Calculated properties

PBEsol run on Ni2CuSi (Fm-3m, cubic) finished: formation energy per atom = -0.41 eV/atom
r2SCAN run on AlMg (Fd-3m, cubic) finished: volume per atom = 18.8 Å^3/atom
PBEsol run on ScMg (R-3m, rhombohedral) finished: elastic tensor component C33 = 125.6 GPa, elastic tensor component C44 = 26.24 GPa, largest normal-mode wavenumber at the simulation cell's Brillouin-zone center = 266.8 cm^-1, νH = 0.267, longitudinal sound velocity vl (polycrystalline) = 5.973 km/s, transverse elastic wave velocity in the polycrystal = 3.369 km/s
PBE run on ordered Mg0.5Zn0.5Al2O4 (F-43m, cubic) (remark: doubtful: it includes the strain energy of another functional's geometry) finished: ΔH_mix relative to MgAl2O4 (Fd-3m) and ZnAl2O4 (Fd-3m) = -1.662 meV/atom
r2SCAN run on B2 AlRh (Pm-3m, cubic), external pressure of 3 GPa finished: electronic density of states near the Fermi level (within about 0.2 eV) = 0.233 states/eV per atom, Fermi velocity averaged over the Fermi surface = 6.229 10⁵ m/s, orientationally averaged unscreened plasma frequency = 5.009 eV, direction-averaged ρλ = 17.34 10⁻¹⁶ Ω m²
PET-OMat-S (machine-learned potential) run on γ-AlTi, external pressure of 4 GPa finished: volume per atom = 15.6 Å^3/atom
PET-OMat-S (machine-learned potential) run on diamond cubic Sn finished: volume per atom = 36.8 Å^3/atom [experiment: volume 34.19 Å³/atom (diffraction)]
PBEsol run on cubic BiLi3 finished: formation energy per atom = -0.57 eV/atom [experiment: formation enthalpy -232.3 kJ/mol]